DFT results

We ran r²SCAN on trigonal Cs2TiF6 (P-3m1, trigonal) (cell parameters taken from Cs2HfF6) and found that its calculated E_g (direct) is 5.535 eV.
When monoclinic PtSeSO8 (Cm, monoclinic) is calculated with HSE06+D3(BJ), the calculated E_g (direct) is 3.698 eV.
We ran RS-DDH+SOC on NaSr2LaTe4 (P2/m) and found that its calculated E_g (direct) is 1.667 eV.
We ran WC on chalcopyrite-type ZnSiP2 (under an applied pressure of 2.5 GPa) and found that its calculated E_g (direct) is 1.110 eV. As measured, ZnSiP2 (I-42d) at ambient pressure has a smallest direct gap of 2.96 eV (300 K, electroreflectance).
We ran GGA-PBEsol on tetragonal AgTaF6 (P42/mcm, tetragonal) and found that its calculated E_g (direct) is 3.423 eV.
We ran HSE12s on hexagonal FrYTe2 (P63/mmc, hexagonal) (cell parameters taken from FrScTe2) and found that its calculated E_g (direct) is 2.207 eV.
When orthorhombic SiC (Imm2, orthorhombic) (biaxial ε_∥ = +1.5%, (010) plane) is calculated with HSE06, the calculated E_g (direct) is 2.555 eV. Measurements on unstrained SiC (3C, F-43m) find a smallest direct gap of 6.0 eV (298 K).
We ran rVV10 on rhombohedral TlVF6 (R-3m, rhombohedral) and found that its calculated E_g (direct) is 1.695 eV.
We ran HSE06 on HgSiF6 (R-3) and found that its calculated E_g (direct) is 5.560 eV.
We ran HSE03 on Bi2O2Te (I4/mmm) and found that its calculated E_g (direct) is 1.568 eV.
We ran TPSSh on HfTiO4 (I41md) and found that its calculated E_g (direct) is 3.559 eV.
We ran HSE06 on Na2AgP (Cmcm) and found that its calculated E_g (direct) is 1.266 eV.
When triclinic MgZn4Te2Se3 (P1, triclinic) is calculated with DD-RSH-CAM, the calculated E_g (direct) is 2.764 eV.
When cubic Rb2AuBr (Fm-3m, cubic) (cell parameters taken from Cs2AuBr) is calculated with vdW-DF-cx, the calculated E_g (direct) is 3.139 eV.
When tetragonal Al2SnSe (I-42d, tetragonal) (+3% (110) biaxial strain, out-of-plane dimension fixed) is calculated with TM, the calculated E_g (direct) is 1.032 eV.
When orthorhombic TaO2F (Imma, orthorhombic) is calculated with HISS, the calculated E_g (direct) is 4.950 eV. In experiments on TaO2F (perovskite-type with empty A site, Pm-3m), the band gap is 4.1 eV (powder, diffuse reflectance).